First-principles data

## SnZr₃Ba₄O₁₂ [P4/mmm], +2% biaxial strain in the (001) plane, other dimensions held
PBEsol results
computed smallest direct gap: 2.796 eV

## WAs₂ (tungsten diarsenide) [I4/mmm]
PBE results
density of electronic states g(E) within roughly 0.2 eV on either side of the Fermi level: 0.713 states/eV per atom
⟨vF⟩: 5.184 10⁵ m/s

## BeGeAs₂ [R3m]
LDA results
density of electronic states g(E) within roughly 0.2 eV on either side of the Fermi level: 0.060 states/eV per atom

## As2I2F11 [C2]
rev-vdW-DF2 results
density of electronic states g(E) within roughly 0.4 eV on either side of the Fermi level: 0.171 states/eV per atom

## W₂HfS₃Se₃, sheet
r²SCAN results
remark: doubtful
IP: 5.9 eV

## ZnMgO₂ [P3m1], at 2.5 GPa
PBEsol results
length of lattice vector a: 3.251 Å
unit cell dimension c: 5.089 Å
crystallographic density Dx: 4.339 g/cc
mean distance to the closest neighbouring atom: 1.962 Å
min. Zn–1NN distance: 1.971 Å
maximum first-shell bond length around zinc: 1.971 Å

## AuYSb₂ [P4/nmm]
PBEsol results
cell volume per atom: 23 Å3/atom

## MnCdSSe [Cm], +2.4% shear strain between [010] and [001]
r²SCAN results
magnetic moment: 0.0 μB per atom

## MoW [Ama2], +3.6% biaxial strain in the (010) plane
EAM (force field) results
cell volume per atom: 17 Å3/atom

## Ca₃CTe [Pm3̄m], -2.25% uniaxial strain along [001]
PBEsol results
remark: without LO-TO splitting
maximum zone-center phonon frequency (no LO-TO splitting): 414 1/cm

## La2Ti2O7 [Cmc21]
PBE results
cell volume per atom: 13 Å3/atom
observed: La2Ti2O7 (P21): volume 12.65 Å³/atom (diffraction)

## double perovskite strontium copper tungstate
PBE results
maximum local spin moment: 0.584 μB
observed: ordered moment 0.57 μB (for Cu, at 3 K, by neutron diffraction, on a powder)